DFT results

Within HSE06, a Pb₂SSe₂Sn(100) slab [Imm2, no. 44] (8.5 Å film) is found to have an E_vac − E_VBM of 4.78 eV.

Within HSE06, an AlIn₄P₂Sb₃(010) slab [Cm, no. 8] (6.5 Å film) is found to have an average nearest-neighbor distance ⟨dNN⟩ of 2.566 Å, a height difference between the highest and lowest nuclei in the film of 5.180 Å and a shortest interatomic distance d_min of 2.371 Å.

As measured, bulk AgInTe2 (I-42d) has a smallest direct gap of 1.12 eV (300 K, absorption). Within LDA, the (010) surface of AgInTe2 [Pna21] (13.6 Å film) is found to have a computed direct band gap of 0.731 eV.

Fe4Ga2SnGe [I4/mmm] was studied in MACE-MPA-0 (machine-learned potential) (remark: doubtful: it relaxed to a cell whose proportions differ from the given one's by over 8%), where its maximum phonon frequency at Γ (simulation cell) equals 254.0 1/cm and its E_mix (ref. Fe₄Ga₃Ge and Fe₄Sn₃Ge, both P4/mmm) equals 8.965 meV per atom.

A neutral Sc vacancy in ScPtPdZn [I-4m2] (32-atom cell, from the pure elements) was studied in PBEsol, where its E_f equals 3.30 eV.

Within r2SCAN, the (010) surface of Ca6Pd5Ag [Cmmm] (14.9 Å film) is found to have an average nearest-neighbor distance ⟨dNN⟩ of 2.953 Å, a height difference between the highest and lowest nuclei in the film of 12.83 Å and a shortest interatomic distance d_min of 2.870 Å.

Experiment gives CuSiO3 (dehydrated dioptase, R-3) a band gap of 3.52 eV (powder, 300 K, UV-VIS reflectance). CuSiO₃ (copper(II) metasilicate) [Pmma, no. 51] was studied in HSE06+D3(BJ) (remark: not the ground state; doubtful), where its computed maximum bandgap in the neighbourhood of the Fermi energy equals 3.805 eV.

Within r2SCAN, Ga₂InSn [P4/nmm, no. 129] (remark: doubtful) is found to have a DOS near EF (about ±0.4 eV) of 0.499 states/eV per atom.

GeSc₂Te [R3̄m, no. 166] was studied in r2SCAN+D3(BJ), where its DOS near EF (about ±0.4 eV) equals 0.168 states/eV per atom.

an AuBaO₂(110) slab [C2/m, no. 12] (14.7 Å film) was studied in r2SCAN, where its WF equals 5.37 eV.

Al₃MnSi₂Y₃ [P6̄2m, no. 189] was studied in r2SCAN (remark: not the ground state), where its DOS near EF (about ±0.2 eV) equals 0.430 states/eV per atom, its spin polarization near EF equals -20.77 % and its highest spin moment of any atom equals 2.881 μB.

Ag₃Cu₂Sc [Imm2, no. 44] was studied in r2SCAN, where its V/N equals 16.2 Å^3/atom.